Compound, Space group, Case, Method, Volume [Å³/atom], experimental value
GaP, -, (001) in-plane biaxial strain of +1.6%, MACE-MPA-0 (machine-learned potential), 21.2, unstrained GaP (F-43m): volume 20.24 Å³/atom (diffraction)
GeSn, "P6₃mc, hexagonal", -, GFN1-xTB (tight binding), 28.3, -
PW, "I4₁md, tetragonal", -, rev-vdW-DF2, 14.6, PW (Pnma): volume 14.39 Å³/atom (diffraction)
Mg2CeLa, Fm-3m, +0.5% biaxial strain in the (001) plane, DFT (PBEsol), 28.6, -
HfO₄Zr, "Pc, monoclinic", (001) in-plane biaxial strain of -3%, PET-MAD-S 1.6 (machine-learned potential), 10.8, -
Co₃MoNi₃Ta, "Pm, monoclinic", -, DFT (PBEsol), 11.5, -
GaIn₂Sb₃, "Cc, monoclinic", -, PET-OMat-S+D3(BJ) (machine-learned potential), 32.8, -
B₃LuO₆, "C2, monoclinic", -, DFT (PBE), 12.6, -
W3VGeSi7, Imm2, -, DFT (PBEsol), 13.4, -
Pb₃Se₂Te, "Immm, orthorhombic", -, PET-MAD-S 1.6 (machine-learned potential), 31.5, -
NbMoS2Se2, P3m1, -, rev-vdW-DF2, 19.8, -
Si₄Ti₂VZr, "Pmmm, orthorhombic", external pressure of 3 GPa, r2SCAN meta-GGA, 14.6, -
Li₂NbO₆Ta, "R3, rhombohedral", uniaxially strained by +1.6% along [0001], DFT (PBE), 10.9, -
N₂OTi₂, "I4/mmm, tetragonal", -, DFT (PBEsol), 14.0, -
Ag₂NbO₆Ta, "R3, rhombohedral", -, r2SCAN meta-GGA, 12.2, -
Ca3Zn4As4, Immm, at 10 GPa, DFT (PBEsol), 17.7, -